First-principles data

crystal & space group & system & expt. & theory & remark & result \\
\hline
SrMgLa₂ & Fm3̄m, cubic & - & - & DFT-r2SCAN & doubtful & EPC constant λ 1.042; electronic mean free path ℓ at room temperature 1.515 nm \\
Mg₂NbAg₃ & P4/mmm, tetragonal & constrained to the Mg₂NbPd₃ lattice & - & DFT-r2SCAN & doubtful & EPC constant λ 0.328 \\
NbMoGe₂ & Imm2, orthorhombic & - & - & DFT-r2SCAN & - & EPC constant λ 0.530; electronic mean free path ℓ at room temperature 3.636 nm \\
Mo3Co & Cmmm & - & - & DFT-r2SCAN & - & EPC constant λ 0.423; electronic mean free path ℓ at room temperature 8.067 nm \\
LuZnAl & Imma, orthorhombic & constrained to the LaZnAl lattice & - & DFT-r2SCAN & - & EPC constant λ 0.513; electronic mean free path ℓ at room temperature 5.300 nm \\
Zr₃MoSi₂ & Fmm2, orthorhombic & - & - & DFT-r2SCAN & - & EPC constant λ 0.429; electronic mean free path ℓ at room temperature 4.143 nm \\
NbVB4 & Pmma & 2 + 2 superlattice & - & DFT-PBEsol & - & EPC constant λ 0.547; electronic mean free path ℓ at room temperature 6.012 nm \\
ordered Ta₀.₅Nb₀.₅ & Cmme, orthorhombic & constrained to the TaW lattice & unstrained TaNb (alloy, Im-3m): electron–phonon coupling constant = 0.708 (by McMillan's formula) & DFT-PBEsol & - & EPC constant λ 1.064; electronic mean free path ℓ at room temperature 3.272 nm \\
Ba₂ZrNbO₆ & Fm3̄m, cubic & under 2 GPa pressure & - & DFT-PBEsol & - & EPC constant λ 0.178; electronic mean free path ℓ at room temperature 16.00 nm \\
La₂CuSi & Amm2, orthorhombic & - & - & DFT-PBEsol & doubtful & EPC constant λ 1.097; electronic mean free path ℓ at room temperature 1.174 nm \\
Cu₃Pt & Pmm2, orthorhombic & - & - & DFT-PBEsol & - & EPC constant λ 0.130; electronic mean free path ℓ at room temperature 28.07 nm \\
molybdenum (Mo) & - & - & electron–phonon coupling constant = 0.41 (by McMillan's formula, inverted McMillan formula from Tc and the Debye temperature) & DFT-PBEsol & - & EPC constant λ 0.427; electronic mean free path ℓ at room temperature 12.78 nm \\